Within HSE06, Si replacing P (Si_P) in enargite-type Cu3PSe4 (1-in-4 replacement) (remark: doubtful: the result may owe much to the strain of another method's geometry) is found to have a calculated widest gap near the Fermi level of 1.022 eV and a calculated gap between filled and empty levels of 0.000 eV. Measurements on undoped Cu3PSe4 (Pmn21) find a band gap of 1.35 eV (optical band gap). CaScCuS2Te [Cmcm, orthorhombic] was studied in r2SCAN, where its calculated widest gap near the Fermi level equals 0.340 eV and its calculated gap between filled and empty levels equals 0.340 eV.